DFT results

orthorhombic GaSbO₃ (Pnma); HSE06+D3; computed Eg^dir 2.96 eV; computed electronic band gap Eg with SOC included 2.79 eV; crystal density 6.63 g/cm3; energy above the convex hull of competing phases 124 meV/atom
PbMo3O6(PO4)2 (P21/m); r²SCAN+U; computed Eg^dir 1.83 eV
rhombohedral Ge₂O₃ (R3̄); r2SCAN; computed Eg^dir 3.86 eV
tetragonal MgCd₂BeS₄ (I4̄); HSE06; computed Eg^dir 3.37 eV; computed electronic band gap Eg with SOC included 3.34 eV
willemite-II Si3N4 (I-43d); HSE06; computed Eg^dir 5.72 eV [measured: Si3N4 (cubic spinel, Fd-3m): band gap 4.8 eV (powder, soft X-ray absorption and emission spectroscopy)]
monoclinic Sb₄TeSe₅ (P2₁/c); HSE06; computed Eg^dir 1.20 eV
perovskite TlMnF₃; r²SCAN+U; computed Eg^dir 3.49 eV
α-TeO2 (P41212); HSE06; computed Eg^dir 4.22 eV [measured: smallest direct gap 3.79 eV (alpha-TeO2 (paratellurite), powder, diffuse reflectance spectroscopy)]